r2SCAN meta-GGA predicts that EuHCl (space group P4/nmm) (+1% uniaxial strain along [110]) has a largest spin moment on one atom of 6.806 μB, an energy relative to the unstrained cell of 0.418 meV/atom and a uniaxial stress, positive in tension of 0.714 GPa.

r2SCAN meta-GGA predicts that Sn2C5Si (space group Pmm2) has an energy of formation of 1.05 eV per atom.

r2SCAN meta-GGA gives AgGa2PSe2 (space group I-4m2) a volume of 23.2 Å³ per atom.

DFT (PBEsol) predicts that MnIr4CuGe2 (space group P4/mmm) (remark: not the ground state) has a density of states within about 0.4 eV of the Fermi level of 0.452 states/eV per atom and a largest spin moment on one atom of 3.512 μB.

r2SCAN meta-GGA gives Mo2VSi2 (space group P4/mbm) a density of 7.156 g/cm³, a mean distance to the nearest neighbour of 2.471 Å, a lattice constant a of 6.456 Å, a lattice constant c of 3.329 Å and a mean distance from the Mo site to its 6 nearest neighbours of 2.530 Å.

HSE06 hybrid DFT gives SnPtS4 (space group Imma) (on the lattice of SnPtSe4) a computed smallest direct gap of 2.025 eV.

PBEsol+DMFT gives FeRh2In (space group P4/mmm) (P4/mmm order with 33% unlike pairs) a largest lasting moment of a d shell in the paramagnet of 2.979 μB and a largest instantaneous moment of a d shell of 3.108 μB.

DFT (PBEsol) gives ordered Sn0.5Ge0.25Si0.25P (space group I-4) an energy of formation of 0.07 eV per atom.

DFT (PBEsol) predicts that CrCu5 (space group Cm) has a net moment of 0.00 μB per atom.

DFT (PBEsol) gives MnAl2 (space group P4/mmm) a bulk modulus of 109 GPa.

HSE06 hybrid DFT predicts that BeHgZn8Se6Te4 (space group C2) has a volume of 25.2 Å³ per atom.

DFT (PBEsol) gives NiAl2 (space group C2/m) (-1.5% biaxial strain in the (100) plane) a density of states within about 0.2 eV of the Fermi level of 0.443 states/eV per atom, an energy relative to the unstrained cell of 4.493 meV/atom and a mean in-plane stress, positive in tension of -3.375 GPa.

B1WC predicts that CI3F (space group Pnma) (at 6 GPa) has a computed band gap of 2.67 eV.

Stillinger-Weber (force field) predicts that Zn6SSe2Te3 (space group Pm) (+3% biaxial strain in the (001) plane, other dimensions held) has an energy relative to the unstrained cell of 24.23 meV/atom and a mean in-plane stress, positive in tension of 4.752 GPa.

r2SCAN+D4 gives C22H14 (space group P-1) (at 1 GPa) a computed band gap of 0.49 eV. As measured, C22H14 (P-1) at ambient pressure has an optical gap of 1.84 eV (single crystal, 20 K, transmission EELS).

r2SCAN+D3(BJ) gives NbPt2S4Se2 (space group C2/m) a density of states within about 0.2 eV of the Fermi level of 0.466 states/eV per atom.

r2SCAN meta-GGA predicts that EuCo4P3 (space group P4/mmm) (-1% biaxial strain in the (001) plane) has a density of states within about 0.2 eV of the Fermi level of 0.468 states/eV per atom, a spin polarisation near the Fermi level of 18.81 %, a largest spin moment on one atom of 6.788 μB, an energy relative to the unstrained cell of 2.909 meV/atom and a mean in-plane stress, positive in tension of -3.296 GPa.

DFT (PBEsol) gives TiCo5Pt4 (space group P4/mmm) (on the lattice of TiCo5Al4) a density of states within about 0.2 eV of the Fermi level of 1.532 states/eV per atom, a spin polarisation near the Fermi level of -56.05 % and a largest spin moment on one atom of 1.607 μB.

LAK predicts that Ti5Mo3 (space group P4/mmm) (-2.25% uniaxial strain along [001], other dimensions held) has a density of states within about 0.2 eV of the Fermi level of 1.451 states/eV per atom.

CHGNet 0.3.0 (machine-learned potential) gives ordered Mg0.4Cd0.6S (space group I-4m2) an elastic constant C44 of 21.17 GPa, a Poisson's ratio (Hill average) of 0.390, a longitudinal speed of sound in a polycrystal of 4.248 km/s, a transverse speed of sound in a polycrystal of 1.806 km/s and an elastic Debye temperature of 208.0 K.

PBEsol+DMFT gives V2IrNi2Si4 (space group P3m1) (+2% uniaxial strain along [0001], other dimensions held) a largest lasting moment of a d shell in the paramagnet of 0.843 μB, a largest instantaneous moment of a d shell of 2.118 μB and a mass enhancement of the quasiparticles of 1.605.

HSE06 hybrid DFT gives MnNi6 (space group C2/m) (on the lattice of MnFe6) a density of states within about 0.2 eV of the Fermi level of 0.376 states/eV per atom, a spin polarisation near the Fermi level of -42.09 % and a largest spin moment on one atom of 3.714 μB.

r2SCAN meta-GGA gives Mg3Lu4Ga (space group P4/mmm) a density of states within about 0.2 eV of the Fermi level of 0.730 states/eV per atom.

PET-OMat-S (machine-learned potential) predicts that Sc4CSeS2 (space group P-1) (+1.2% biaxial strain in the (001) plane) has a volume of 17.5 Å³ per atom.

TM gives ordered Ta0.5Nb0.5Ir3 (space group P-6m2) (+3% biaxial strain in the (0001) plane) a volume of 15.3 Å³ per atom.

HSE06+BSE gives ordered Ga2.5Al0.5BN4 (space group P3m1) (at 6 GPa) a refractive index at 589 nm with excitons of 2.318.

MACE-MPA-0 (machine-learned potential) gives Cu2ZnGaTe4 (space group Ama2) a transverse speed of sound in a polycrystal of 1.774 km/s and an elastic Debye temperature of 194.4 K.

OFR2 gives TiVIr6 (space group P-6m2) a volume of 14.0 Å³ per atom.

mBEEF gives Al3BNP3 (space group Cm) (+1% biaxial strain in the (010) plane) a computed smallest direct gap of 0.550 eV.

GW (G0W0 from HSE06) gives Hf2ZrSiC4 (space group P3m1) (P3m1 order with 10% unlike pairs) a computed band gap of 1.75 eV.

DFT (PBEsol) gives Co2NiIrAl4 (space group Pmm2) a lowest optical phonon at the zone centre (negative if imaginary) of 93.04 cm⁻¹.

DFT (PBEsol) gives Sr2RhAl (space group R3m) (remark: without LO-TO splitting) a top optical phonon of 324 cm⁻¹.